DFT-PBEsol predicts that AlAs2Ga2Sb (No. 156) (+2% (10-10) biaxial strain) has a cell parameter along the c axis of 10.30 Å, a mass density of 4.773 g/cm3, a mean nearest-neighbour (NN) spacing of 2.507 Å, a shortest As–X distance (X in the first shell) of 2.475 Å, a largest As–ligand distance in the first coordination shell of 2.525 Å and an ε_zz (z normal to the (10-10) plane) of -1.248 %.
DFT-PBE predicts that BIn4P5 (No. 8) (-2% (001) biaxial strain) has a CBM effective mass of 0.32 mₑ.
PBE0@PBE gives magnesium cadmium tin oxide (Mg2CdSnO4) (No. 99) a theoretical energy band gap of 2.07 eV.
PET-OMat-S (machine-learned potential) predicts that B2In2P3Sb (No. 42) (remark: without LO-TO splitting) has a maximum zone-center phonon frequency (no LO-TO splitting) of 692 1/cm.
DFT (LDA) predicts that P4TeTi2 (No. 187) has a mean atomic volume of 23.5 Å³/atom.
DFT-PBE predicts that a two-dimensional crystal of BrC2IY2 (uniaxial ΔL/L_0 = +3% along the in-plane direction orthogonal to a shortest lattice vector) has a cell length a of 3.836 Å, a b-axis lattice constant of 7.387 Å, a mean nearest-neighbour (NN) spacing of 2.226 Å, a vertical distance between the top and bottom atoms of 6.713 Å, a shortest Br–X distance (X in the first shell) of 2.906 Å and a largest Br–ligand distance in the first coordination shell of 3.141 Å.
PET-OMAD-S (machine-learned potential) predicts that AsBInP (No. 156) has a lowest optical phonon frequency at Γ (imaginary shown as negative) of -25.29 1/cm.
DFT-PBE predicts that B1 NZr (-3% (001) biaxial strain) has a DOS within ~0.2 eV of E_F of 0.322 states/eV per atom, an average v_F of 10.20 10⁵ m/s, a strain energy per atom of 46.26 meV/atom and a ⟨σ_∥⟩ (tension positive) of -21.77 GPa.
DFT-PBEsol gives tungsten molybdenum sulfide (WMo3S8) (No. 44) a directionally averaged hole effective mass (harmonic mean) of 0.749 mₑ.
PBE+D3(BJ) gives SbVSe4 (P-6m2) (+1% biaxial strain in the (11-20) plane) a mean atomic volume of 22.6 Å³/atom.
RPBE gives tantalum oxide (Ta2O5) (No. 65) (relaxed from P2/m) a relative energy vs. the Cmmm polymorph of 0.00 meV/atom.
LDA (VWN) gives Al3AsSb2 (No. 156) (+1.5% (11-20) biaxial strain) (remark: doubtful: it includes the strain energy of another functional's geometry) a strain energy per atom of 16.31 meV/atom.
DFT-PBEsol gives BaNi4PbSi2 (P-6m2) a ΔE_f of -0.30 eV/atom.
DFT-r2SCAN predicts that La2Pd2ZnSn (Pc) has a mean atomic volume of 23.9 Å³/atom.
vdW-DF-cx gives I2MoN2W (No. 187) a mean atomic volume of 16.2 Å³/atom.
GFN1-xTB (tight binding) gives Ga2PAs (Pmn21) (+2% biaxial strain in the (001) plane, other dimensions held) (remark: without LO-TO splitting) a maximum zone-center phonon frequency (no LO-TO splitting) of 301 1/cm.
RPBE predicts that magnesium zinc oxide (MgZnO2) (No. 156) (under biaxial strain of +2.4% in the (0001) plane, other dimensions fixed) has a strain energy per atom of 12.75 meV/atom and a ⟨σ_∥⟩ (tension positive) of 6.195 GPa.
DFT-PBEsol predicts that Ga3PAsSb (P3m1) (remark: doubtful) has a shear modulus (VRH average) of 36.75 GPa, an E_VRH of 92.79 GPa, a C11 of 116.5 GPa, a C12 of 43.73 GPa, a C13 of 32.62 GPa and a C33 of 135.6 GPa.
LAK predicts that double perovskite Ba2ScTaO6 (Fm-3m) has a ΔE_f of -3.57 eV/atom.
DFT (LDA) predicts that potassium niobium oxide (K3NbO8) (No. 121) has a CBM effective mass of 2.18 mₑ.
revTPSS gives tetragonal InTe (I4/mcm) a theoretical energy band gap of 0.00 eV. Experimentally, InTe (I4/mcm) has a band gap of 0.4 eV (tetragonal TlSe-type, 77 K, scanning tunnelling spectroscopy).
DFT (LDA) gives IrCuAl4 (P4/mmm) a theoretical energy band gap of 0.00 eV.
DFT-r2SCAN predicts that rutile MnF2 (P42/mnm) has a shear modulus (VRH average) of 29.16 GPa, an E_VRH of 79.54 GPa, a largest atomic spin magnetic moment of 4.604 Bohr magnetons, a Poisson's ratio from the Hill-averaged bulk and shear moduli of 0.364 and a longitudinal sound speed in the polycrystalline material of 5.872 km/s. Experimentally, it has a shear modulus of 30 GPa (single crystal, Voigt-Reuss-Hill average of measured single-crystal constants), an ordered moment of 5 μB (rutile, for Mn), a Poisson's ratio of 0.349 (rutile, 293 K, Hill average of single-crystal constants, pulse ultrasonic) and a longitudinal speed of sound of 5.71 km/s (rutile, polycrystal).
DFT-PBE predicts that LaAgCu (P-6m2) has a ΔE_f of -0.24 eV/atom.